r²SCAN+U gives triclinic Li₂VIO₇ (No. 2) a mean atomic volume of 11.3 Å^3/atom. GGA-PBEsol predicts that perovskite NaSbO3 (Pnma) has a mean atomic volume of 11.4 Å^3/atom. In the lab, NaSbO3 (Pnma) shows a volume of 11.21 Å³/atom (diffraction). r²SCAN+D4 predicts that orthorhombic gold(I) bromide (AuBr) (No. 67) has a mean atomic volume of 28.2 Å^3/atom. In the lab, AuBr (I41/amd) shows a volume of 27.85 Å³/atom (diffraction). r²SCAN+rVV10 predicts that monoclinic barium hydroxide (Ba(OH)₂) (No. 8) has a mean atomic volume of 13.9 Å^3/atom. When Ba(OH)2 (P21/c) is measured, the volume is 12.35 Å³/atom (10 K, diffraction). GGA-PBE gives tetragonal MoBeSi (molybdenum beryllium silicide) (No. 129) a mean atomic volume of 12.3 Å^3/atom. r2SCAN meta-GGA predicts that MnAs2O7 (C2) has a mean atomic volume of 11.6 Å^3/atom. r2SCAN meta-GGA predicts that triclinic lithium manganese(III) oxide (LiMnO₂) (No. 1) has a mean atomic volume of 8.9 Å^3/atom. In the lab, LiMnO2 (Pmmn) shows a volume of 9.26 Å³/atom (diffraction). GGA-PBE gives trigonal Na₆O(CO₃)₂ (No. 147) a mean atomic volume of 13.6 Å^3/atom. r2SCAN meta-GGA predicts that hexagonal LiNi₃B₂ (lithium nickel boride) (No. 180) has a mean atomic volume of 9.5 Å^3/atom. r2SCAN meta-GGA gives K2TiIrO6 (Fm-3m) a mean atomic volume of 11.8 Å^3/atom. r²SCAN+rVV10 gives rhombohedral IrTe₆F₃ (No. 167) a mean atomic volume of 26.4 Å^3/atom. r²SCAN+rVV10 predicts that RbCuAu2Te2 (Cmme) has a mean atomic volume of 28.2 Å^3/atom. r2SCAN meta-GGA gives rhombohedral BaCo₁₂B₆ (barium cobalt boride) (No. 166) a mean atomic volume of 10.2 Å^3/atom. r2SCAN meta-GGA gives orthorhombic Ca₄Pd₃Ge (calcium palladium germanide) (No. 31) a mean atomic volume of 24.2 Å^3/atom. r2SCAN meta-GGA predicts that orthorhombic RbMnCrS₂ (rubidium manganese chromium sulfide) (No. 67) has a mean atomic volume of 22.2 Å^3/atom. r2SCAN meta-GGA predicts that orthorhombic LiBe₂P₂N₅ (No. 36) has a mean atomic volume of 8.3 Å^3/atom.